First-principles data

Crystal & Symmetry & Case & Theory & Remark & Result & observed \\
\hline
Ag2GeTeO6 & R3 & - & DFT-r2SCAN & - & formation energy -1.0 eV/atom & - \\
CsErCdTe3 & Cmcm & - & Boltzmann equation in r²SCAN+rVV10 & - & share of the lattice thermal conductivity that is tunnelling between modes in r2SCAN with dispersion forces at 300 K 6.63 %; ratio of the best direction's lattice thermal conductivity to the worst's at 300 K by the Boltzmann equation in r2SCAN 3.50; lattice thermal conductivity in its worst direction at 300 K by the Boltzmann equation in r2SCAN 0.47 W/(m K); mean width of the phonons, as a share of their frequency, in r2SCAN with dispersion forces at 300 K 2.1 %; mean lattice thermal conductivity at 300 K by the Boltzmann equation in r2SCAN 1.09 W/(m K) & - \\
X2-Sc2SiO5 & C2/c & - & BSE on r²SCAN & - & linear dichroism of the O K edge 1.29 Mb; depth of the O K edge's first peak under the conduction band by the Bethe-Salpeter equation 1.5 eV & - \\
ZnSiO3 & Cmme & - & DFT-HSE06 & - & calculated least direct gap 5.82 eV; density 3.35 g/cm³; energy above competing phases 32 meV/atom & ZnSiO3 (ilmenite, R-3): density 5.253 g/cm³ (X-ray density, powder X-ray diffraction) \\
SrTa2O6 & Pnma & temperature: 300 & DFT-HSE06 & - & lattice thermal conductivity along c at 300 K by the Boltzmann equation in HSE06 3.16 W/(m K) & - \\
Sc4NiPt2 & I4/mmm & - & DFT-r2SCAN & the magnetic order is undecided & magnetic moment 0.0 μB/atom & - \\
diopside (CaMgSi2O6) & - & - & a fit to the RPA's screening (on r²SCAN's bands) & - & inverse range of the screening 1.45 Å⁻¹ & - \\
MnN & F-43m & - & DFT-r2SCAN & - & volume 11 Å³/atom & - \\
Hg2CdTe2Se & P3m1 & - & r²SCANh & - & volume 33 Å³/atom & - \\
Bi2O3 & P-421c & - & DFT-HSE06 & - & calculated band gap 2.9 eV & band gap 2.58 eV (β, indirect) \\
Li2Si2O5 & Ccc2 & - & DFT-HSE06 & - & formation energy -2.7 eV/atom & formation enthalpy -2560 kJ/mol (powder, 298.15 K, hydrofluoric acid solution calorimetry) \\
Ga2TeS2 & I41md & gap: G0W0, wavelength: 589, thickness: 500 & DFT-r2SCAN & - & calculated Kane energy of the transition across the least direct gap 0.50 eV & - \\
(0001)-oriented AlSbO3 surface & R-3 & - & r²SCAN+rVV10 & - & ionization potential 5.4 eV & - \\
Li3BiO4 & P2/c & - & DFT-HSE06 & - & calculated least direct gap 3.30 eV & - \\
LuSF & R-3m & - & DFT-HSE06 & - & calculated band gap 3.4 eV & - \\
Mg2MnWO6 & R3 & - & DFT-HSE06 & - & free path beyond which half of the heat is carried at 300 K by the Boltzmann equation in HSE06 41.1 nm; share of the heat-carrying phonons' scattering that is by four-phonon collisions at 300 K by the Boltzmann equation in HSE06 6.5 % & - \\